Computed values

We ran r²SCAN on ScHfP2 (R-3m) and found that its computed band gap is 0.0 eV.

When Mg3TeO6 (R3) is calculated with HSE, the computed band gap is 5.2 eV.

When Cu<sub>4</sub>HfS<sub>4</sub> (I-42m) is calculated with HSE, the computed band gap is 2.9 eV.

When NbS2I2 (C2/m) is calculated with HSE, the computed band gap is 2.2 eV.

We ran r2SCAN+rVV10 on Pb<sub>5</sub>Te<sub>3</sub>I<sub>4</sub> (P-1) and found that its computed band gap is 1.4 eV.

We ran HSE on GeMoO<sub>4</sub> (I4<sub>1</sub>/a) and found that its computed band gap is 2.6 eV.

When Cs<sub>2</sub>Hg<sub>3</sub>Sn<sub>2</sub>S<sub>8</sub> (P-1) is calculated with HSE, the computed band gap is 2.6 eV.

When Ta<sub>4</sub>AsTe<sub>4</sub> (P4/mcc) is calculated with r2SCAN+rVV10, the computed band gap is 0.0 eV.

We ran r²SCAN on UNi2B2 (I4/mmm) and found that its computed band gap is 0.0 eV.

When Cs2GeO3 (C2/m) is calculated with HSE, the computed band gap is 5.2 eV.

We ran r2SCAN+rVV10 on Sb<sub>2</sub>BrClF<sub>4</sub> (Pm) and found that its computed band gap is 4.3 eV.

We ran G0W0 with spin-orbit coupling on Mg<sub>2</sub>ScSbO<sub>6</sub> (R3) and found that its computed band gap is 6.5 eV.

We ran HSE on CdAs<sub>2</sub>O<sub>6</sub> (P-31m) and found that its computed band gap is 4.2 eV.

We ran HSE on Cs<sub>3</sub>CrN<sub>3</sub> (C2/m) and found that its computed band gap is 1.8 eV.

When scheelite CaWO<sub>4</sub> is calculated with HSE, the computed band gap is 5.8 eV.

We ran r2SCAN+rVV10 on NaLiZn2Sb2 (P-4m2) and found that its computed band gap is 0.7 eV.

We ran r2SCAN+rVV10 on Cs<sub>2</sub>LiRhF<sub>6</sub> (Fm-3m) and found that its computed band gap is 2.5 eV.

When HoZrN2 (R-3m) is calculated with r²SCAN (remark: 4f levels left out), the computed band gap is 0.0 eV.

We ran r2SCAN+rVV10 on TlAcTe<sub>2</sub> (R3m) and found that its computed band gap is 1.7 eV.

When CuAlSi<sub>2</sub>As<sub>4</sub> (I-4) is calculated with DD-r2SCANH with spin-orbit coupling, the computed band gap is 1.4 eV.

We ran GGA-PBEsol on NaInSnTe<sub>4</sub> (I-4) and found that its computed band gap is 1.2 eV.

We ran HSE on α-NaSbS<sub>2</sub> and found that its computed band gap is 1.6 eV. When NaSbS2 (C2/c) is measured, the optical gap is 1.73 eV (at room temperature, by diffuse reflectance, on a powder).

We ran r2SCAN+rVV10 on Cs<sub>3</sub>Sb<sub>2</sub>I<sub>9</sub> (R3m) and found that its computed band gap is 1.8 eV. Measurements on Cs3Sb2I9 (layered polymorph, P-3m1) find a band gap of 1.95 eV (powder, UV-vis reflectance).

When As<sub>2</sub>Au<sub>3</sub>K<sub>2</sub>Rb (R-3m) is calculated with HSE, the computed band gap is 1.4 eV.

When NaTa(BO<sub>3</sub>)<sub>2</sub> (P-3) is calculated with HSE, the computed band gap is 4.6 eV.

We ran HSE on ZnPd(CN)4 (I-4m2) and found that its computed band gap is 4.5 eV.

We ran HSE on cubic double perovskite Sr<sub>2</sub>GaSbO<sub>6</sub> and found that its computed band gap is 3.0 eV. In experiments on Sr2GaSbO6 (B-site ordered tetragonal double perovskite, I4/m), the band gap is 3.83 eV (powder, 300 K, diffuse reflectance).

We ran r²SCAN on Li<sub>3</sub>NiNCl (Pmm2) and found that its computed band gap is 0.0 eV.

When vacancy-ordered double perovskite K<sub>2</sub>PdCl<sub>6</sub> (Fm-3m) is calculated with G0W0 with spin-orbit coupling, the computed band gap is 3.3 eV.

We ran r²SCAN on PrSmO<sub>2</sub>Te (P4/nmm) (remark: 4f levels left out) and found that its computed band gap is 1.9 eV.

We ran r²SCAN on YbHg3 (P63/mmc) and found that its computed band gap is 0.0 eV.

We ran HSE06+D3 on RbNaTe (Pnma) and found that its computed band gap is 3.1 eV.